With PBEsol, we obtain for ReBC (No. 186) a calculated band gap of 0.0 eV.

In the lab, NbKO3 (Amm2) shows a highest zone-centre phonon of 600 cm⁻¹ (orthorhombic perovskite, ceramic, 300 K, Raman). With PBEsol, we obtain for orthorhombic perovskite NbKO3 (remark: without LO-TO splitting) a highest phonon wavenumber at q = 0 (without LO–TO splitting) of 574 1/cm.